BEEF-vdW predicts that MgAu2SrGe (space group Imm2) has a volume of 23.5 Å³ per atom.
rVV10 predicts that SnTi2S5Se (space group P3m1) has a volume of 21.5 Å³ per atom.
r²SCAN+SOC gives TaN (space group Pm-3m) (on the lattice of WN) a density of electronic states g(E) within roughly 0.2 eV on either side of the Fermi level of 0.651 states/eV per atom.
hybrid DFT (HSE06) predicts that NiAs-type BaO (space group P63/mmc) (biaxial ε∥ = -2%, (11-20) plane) has a volume of 20.0 Å³ per atom.
DFT (PBEsol) predicts that AlZn3 (space group C2/m) (biaxial ε∥ = +1%, (010) plane) (remark: doubtful: the k-mesh, or the interpolation on it, may be too coarse) has a strain energy per atom of 1.509 meV per atom and an average in-plane stress (tensile positive) of 1.396 GPa.
DFT (r2SCAN) predicts that AlGaNAs (space group Cc) has an average nearest-neighbor distance at the 4-coordinate As site of 2.418 Å.
DFT (r2SCAN) predicts that NiFe2W (space group P4/mmm) (2.5 GPa) has an a of 3.591 Å, a c-axis length of 3.640 Å, a calculated density of 12.53 g/cm3, a mean nearest-neighbour distance of 2.539 Å, a minimum first-shell distance around W of 2.539 Å and a distance from W to its farthest first-shell neighbor of 2.557 Å.
DFT (PBEsol) gives Mo3Nb2Ta (space group P4/mmm) a volume of 16.3 Å³ per atom.
DFT (PBEsol) predicts that Rb3Na3As2 (space group R-3m) has a shear modulus (VRH average) of 5.13 GPa, an isotropic Young's modulus in the Voigt–Reuss–Hill (VRH) scheme of 13.54 GPa, an elastic tensor component C11 of 19.43 GPa, an elastic tensor component C12 of 6.71 GPa, an elastic tensor component C13 of 7.80 GPa and an elastic tensor component C33 of 31.23 GPa.
G0W0+BSE predicts that ZnMg3O4 (space group Pm-3m) has a refractive index n at 589 nm with electron-hole interaction of 1.815.
r²SCAN+rVV10 gives ZnNiPdCa2 (space group Imm2) (5 GPa) a volume of 18.6 Å³ per atom.
M06-2X gives MgC2 (space group P42/mnm) ((001) biaxial strain, ε∥ = +1%, ε⊥ = 0) a calculated band gap of 6.60 eV.
DFT (LDA) gives InCuSe2 (space group R3m) a density of electronic states g(E) within roughly 0.2 eV on either side of the Fermi level of 0.122 states/eV per atom.
PET-OMAD-S (machine-learned potential) predicts that CaZnOTe (space group P63mc) has a B0 of 58 GPa.
GFN1-xTB (tight binding) gives 3C-SiC (space group F-43m) (biaxial ε∥ = +0.5%, (110) plane) a volume of 11.4 Å³ per atom. Measurements on unstrained SiC (F-43m) find a volume of 10.35 Å³/atom (diffraction).
DFT (LDA) predicts that ZnCaOS (space group P63mc) (uniaxial strain ∥ [11-20]: -0.75%) has a strain energy per atom of 0.316 meV per atom and a stress along the uniaxial loading direction (positive for tension) of -0.829 GPa.
hybrid DFT (HSE06) predicts that Ba2BN2I (space group R-3m) has a calculated Eg^dir of 3.998 eV.
hybrid DFT (HSE06) predicts that AlGa4NAs4 (space group R3m) has a density of electronic states g(E) within roughly 0.2 eV on either side of the Fermi level of 0.033 states/eV per atom.
DFT (r2SCAN) gives Sr2OI2 (space group Ibam) (biaxial ε∥ = +1%, (100) plane) a strain energy per atom of 0.779 meV per atom and an average in-plane stress (tensile positive) of 0.386 GPa.
DFT (PBEsol) predicts that In6SbPTe4 (space group C2/m) has a volume of 27.2 Å³ per atom.
DFT (PBEsol) predicts that Li2AuGe (space group F-43m) has a bulk resistivity at room temperature of 12.1 μΩ·cm.
DFT (PBEsol) predicts that B2AsP (space group R3m) (2/2 superlattice) has a calculated band gap of 0.93 eV.
PBEsol+DMFT predicts that Al3CoRh2 (space group P4/mmm) has a largest long-lived d-shell local moment in the paramagnetic state of 0.253 Bohr magnetons, a largest instantaneous d-shell moment m_inst of 1.356 Bohr magnetons and a mass enhancement m*/m of 1.421.
MACE-MPA-0 (machine-learned potential) gives CsB3S5 (space group P1) a heat of formation of -0.66 eV/atom.